Calculated properties

According to Stillinger-Weber (force field), 10H-zinc monosulfide (-0.5% uniaxial strain along [11-20]) has a strain energy of 0.099 meV/atom and a uniaxial stress (+ tensile, − compressive) of -0.325 GPa.
According to HSE06, tetragonal BST 50/50 (BaSrTi2O6) [P4/mmm, No. 123] has a calculated direct band gap of 3.283 eV. Experimentally, BaSrTi2O6 (alloy, Pm-3m) has a smallest direct gap of 3.96 eV (film, optical transmittance).
According to vdW-DF-cx, trigonal PdK2C2 [P-3m1, No. 164] (+2.4% uniaxial strain along [0001]) (remark: without LO-TO splitting) has an ω_max(Γ) of 1758 cm-1. In the lab, unstrained PdK2C2 (P-3m1) shows a highest zone-centre phonon of 1850 cm⁻¹ (powder, Raman).
According to SevenNet-l3i5 (machine-learned potential), monoclinic AlIn3Sc2N6 [Pm, No. 6] (+1% uniaxial strain along [100]) has an average volume per atom of 12 Å³/atom.